Simulation summary

alpha-cristobalite silicon dioxide [P41212], under uniaxial strain of -1% in the [110] direction | HSE06@PBE | computed band gap Eg: 7.35 eV; vs experiment: unstrained SiO2 (amorphous, fused silica): band gap 9.0 eV (298 K)
orthorhombic InAlPAs [Pmm2], under an applied pressure of 1.5 GPa | SCAN | cell volume per atom: 23.5 Å3/atom
cubic MoRu2 [Fd-3m] | PET-MAD-S 1.6 (machine-learned potential) | cell volume per atom: 14.8 Å3/atom
orthorhombic CuAl5 [Pmmn], under an applied pressure of 1.5 GPa | EAM (force field) | cell volume per atom: 15.9 Å3/atom
GaAlAsSb [Pmm2], -0.75% uniaxial strain along [100] | PET-OMat-S+D3(BJ) (machine-learned potential) | cell volume per atom: 25.7 Å3/atom
orthorhombic tantala [Cmmm] | TPSS (remark: doubtful: it includes the strain energy of another functional's geometry) | E_f: -2.82 eV per atom; vs experiment: Ta2O5 (β): formation enthalpy -489 kcal/mol (powder, 298.15 K, combustion bomb calorimetry)
monoclinic CdCrMnO4 [C2/c] | DFT (PBEsol) | cell volume per atom: 11.4 Å3/atom
cubic Sc3La [Fm-3m] | DFT (PBE) | E_f: 0.10 eV per atom
TlPbI2Br [P4/mmm] | DFT (PBEsol) | cell volume per atom: 44.5 Å3/atom
Ta4GeC3 [P-43m], +1.5% uniaxial strain along [001] | DFT-LDA | density: 11.05 g/cm³ | nearest-neighbor distance averaged over all atoms: 2.130 Å | smallest first-neighbour distance of germanium: 2.510 Å | maximum distance from Ge to its first-shell neighbors: 2.510 Å | average lateral strain: -0.549 %
tetragonal Sr2AuCrO4 [P4/mmm] | PET-OMat-S (machine-learned potential) (remark: not the ground state) | cell volume per atom: 15.1 Å3/atom
Ta5Ge3 [I4/mcm], +0.5% uniaxial strain along [110] | DFT (PBE) | average lateral strain: -0.141 %
monoclinic ZrTi2CrC4 [C2/m] | DFT-LDA (remark: doubtful: it includes the strain energy of another functional's geometry) | E_f: -0.57 eV per atom
tetragonal YSiGeNbS8 [I-4m2], (001) in-plane biaxial strain of -1% | r2SCAN meta-GGA | computed band gap Eg: 0.99 eV
monoclinic MnFe2Ni [C2/m], (001) in-plane biaxial strain of +1% | DFT (PBEsol) (remark: doubtful) | length of lattice vector a: 8.244 Å | b-axis lattice constant: 2.454 Å | c: 4.224 Å | density: 8.905 g/cm³ | nearest-neighbor distance averaged over all atoms: 2.434 Å | smallest first-neighbour distance of nickel: 2.442 Å
hexagonal ThGa2 [P6/mmm], (0001) in-plane biaxial strain of +0.75% | r2SCAN meta-GGA | computed band gap Eg: 0.00 eV; vs experiment: unstrained ThGa2 (phase not stated): band gap 0 eV (a metal, no gap)
tetragonal germanium(II) oxide [P4/nmm] | rVV10 (remark: doubtful: the cell is unstable against strain in DFT) | C11: 97.88 GPa | C12: 113.5 GPa | C13: 12.99 GPa | C33: 35.72 GPa | C44: 21.54 GPa
trigonal strontium cerate [P3m1], (0001) in-plane biaxial strain of +2.4% | r2SCAN meta-GGA | energy relative to the unstrained structure: 11.79 meV per atom | mean in-plane stress (negative in compression): 5.157 GPa
tetragonal Ti2WAl9 [P4/mmm] | DFT (PBEsol) | E_f: -0.24 eV per atom
tetragonal CoCuAl2 [P4/mmm] | DFT-LDA | average DOS within approximately ±0.2 eV of the Fermi level: 0.489 states/eV per atom | average band velocity magnitude at EF: 4.390 10⁵ m/s
trigonal Mg3CuZn2O6 [P3m1] | MACE-MPA-0 (machine-learned potential) | lowest Γ-point phonon frequency excluding acoustic modes (imaginary reported as negative): 54.21 cm^-1
rhombohedral LiBiSn2O6 [R3] | AM05 | harmonic mean of the directional hole effective masses: 1.686 m0
orthorhombic PbSrTi2O6 [Amm2] | DFT (PBE) | me*: 0.82 m0
orthorhombic BaPbZrHfO6 [Pmm2] | r2SCAN meta-GGA | me*: 0.59 m0
CsCl-type MgRh [Pm-3m] | SCAN | cell volume per atom: 14.6 Å3/atom; vs experiment: volume 14.88 Å³/atom (diffraction)
hexagonal SnSiC2 [P-6m2] | rev-vdW-DF2 | me*: 0.32 m0
rhombohedral Na2Hf3Cl8 [R-3m], keeping the Na2Ti3Cl8 lattice | DFT (PBE) | nearest-neighbor distance averaged over all atoms: 2.633 Å | ⟨d⟩ from the Hf site to its 6 NNs: 2.614 Å
orthorhombic Ga3InP3Sb [Pmm2] | DFT-LDA (remark: without LO-TO splitting) | highest Γ-point phonon frequency: 353 cm^-1
hexagonal Cs3ClBr2 [P-6m2] | GW (G₀W₀@PBE) | computed band gap Eg: 6.82 eV
tetragonal SbTe4 [P4/mcc], (001) in-plane biaxial strain of -1.5% | DFT (PBE) | length of lattice vector a: 6.376 Å | c: 8.152 Å | density: 6.335 g/cm³ | nearest-neighbor distance averaged over all atoms: 2.950 Å | smallest first-neighbour distance of tellurium: 2.880 Å | maximum distance from Te to its first-shell neighbors: 2.880 Å
orthorhombic TlTaS3 [Pnma], under uniaxial strain of +1.5% in the [100] direction | PBE0@PBE | computed band gap Eg: 1.95 eV; vs experiment: unstrained TlTaS3 (Pnma): optical gap 0.78 eV (at an unstated temperature)
Fe2P-type Mn2P [P-62m], on the lattice of Ru2P | DFT (PBEsol) | computed band gap Eg: 0.00 eV; vs experiment: unstrained Mn2P (P-62m): band gap 0 eV (a metal, no gap)